First-principles data

crystal	symmetry	system	observed	functional	remark	result
F4HKOTe	#4	neutral fluorine vacancy defect (site 3 of 4), calculated in a cell of 32 atoms	-	r²SCAN	doubtful: two programs disagree under PBEsol	maximum local spin moment 0.162 Bohr magnetons
Ga3Mg4Pt2	#12	-	-	HSE	doubtful: it includes the strain energy of another functional's geometry	E_f -0.61 eV atom⁻¹
ordered CaMg1.5Zn0.5	#194	(10-10) surface plane, 5.3 Å thick film	-	HSE	-	workfunction 3.07 eV
MAX-phase CGaTa2	-	lead at the tantalum position, 1 out of 16	-	GGA-PBEsol	-	N(E) within ~0.4 eV of E_F 0.377 states/eV per atom
tetragonal lanthanum orthovanadate	-	niobium at the lanthanum position, 1 out of 6	LaVO4 (P21/c): optical gap = 3.4 eV (roughly, from a Tauc plot that assumes an indirect gap, at room temperature, by diffuse reflectance, on a polycrystal)	HSE	-	theoretical largest energy gap near the Fermi level 3.523 eV; theoretical energy of the lowest unoccupied state relative to the highest occupied state 0.680 eV
AlCu2GaZn	#42	-	-	r²SCAN	-	N(E) within ~0.4 eV of E_F 0.250 states/eV per atom; enthalpy of mixing ΔH_mix from the Pmmn end members Cu2ZnAl2 and Cu2ZnGa2 1.629 meV atom⁻¹
AlO3Pb	#221	-	-	HSE	-	Poisson's ratio (Hill) 0.299; polycrystalline longitudinal sound velocity 5.867 km/s; speed of sound (shear waves, polycrystal) 3.139 km/s; Θ_D (elastic) 477.1 K
Co5Cu2Al7	P4/mmm	-	-	r²SCAN	-	N(E) within ~0.4 eV of E_F 0.380 states/eV per atom
ordered Sc2S0.5Te2.5	#12	(010) surface plane, 7.8 Å thick film	-	DFT-LDA	-	electron affinity 4.76 eV
Br6CdV2	-	free-standing 2D crystal	-	HSE	-	IP 6.51 eV
Ti6SnGePt	P-6	-	-	HISS	-	theoretical band gap E_g 0.00 eV
Ni9SbSn2	#123	gold at the nickel position (site 4 of 4), 1 out of 36	-	DFT-LDA	-	N(E) within ~0.4 eV of E_F 0.598 states/eV per atom
Ca3Mg2Ag	P4/mmm	neutral Ca vacancy (13-fold site), 24-atom cell, from the pure elements	-	OFR2	doubtful: it includes the strain energy of another functional's geometry	E_f 1.05 eV
Ba2CuGe3	#69	neutral germanium vacancy defect (site 2 of 2), 24-site supercell, all Δμ = 0 relative to the elemental phases	-	HSE	doubtful: it includes the strain energy of another functional's geometry	E_f 2.00 eV
Nb2PdTe6	-	free-standing 2D crystal	-	r2SCAN+SOC	-	N(E) within ~0.4 eV of E_F 0.312 states/eV per atom
C2InSnTi4	#187	neutral tin vacancy defect, 32-site supercell, all Δμ = 0 relative to the elemental phases	-	MACE-MPA-0 (machine-learned potential)	-	E_f 1.62 eV